Simulation summary

Q: What does HSE give for triclinic Cu3P2O8 (P-1, #2) (remark: not the ground state)?
A: The mean atomic volume is 11.2 Å³/atom.
Experimentally, it has a volume of 10.82 Å³/atom (diffraction).